At the HSE06 level, Mg₃Sc₄Rh (P4/mmm) shows a mean atomic volume of 22 A^3/atom.

According to LDA, KNaTeBr₆ (P312) (+0.5% [11-20] uniaxial strain) has a mean atomic volume of 32 A^3/atom.

At the r²SCAN+rVV10 level, L12 Ni₃Ge shows a mean atomic volume of 11 A^3/atom.

According to PET-MAD-S 1.6 (machine-learned potential), LiAlSe2 (P-4m2) has a mean atomic volume of 23 A^3/atom.

At the r²SCAN+D3(BJ)-ATM level, β-InSe (P63/mmc) (+2% uniaxial strain along [1-100]) shows a mean atomic volume of 30 A^3/atom.

At the PBEsol level, Cd₄PbS₃Te₂ (R3m) shows a mean atomic volume of 30 A^3/atom.

According to PBEsol, HfNb₃Ru₂Zn₂ (I4mm) has a mean atomic volume of 16 A^3/atom.

According to PET-OMAD-S+D3(BJ) (machine-learned potential), In₅As₃Sb₂ (I-4m2) has a mean atomic volume of 30 A^3/atom.

At the optB86b-vdW level, Li2AuSi (F-43m) shows a mean atomic volume of 14 A^3/atom.

According to PBEsol, Cd₄SbAsI₂ (I-4) has a mean atomic volume of 35 A^3/atom.

At the HSE06 level, MnPt (Pmma) shows a mean atomic volume of 15 A^3/atom. Measurements on MnPt (P4/mmm) find a volume of 14.66 Å³/atom (diffraction).

According to PET-OMAD-S (machine-learned potential), Al2GaN3 (R3) has a mean atomic volume of 11 A^3/atom.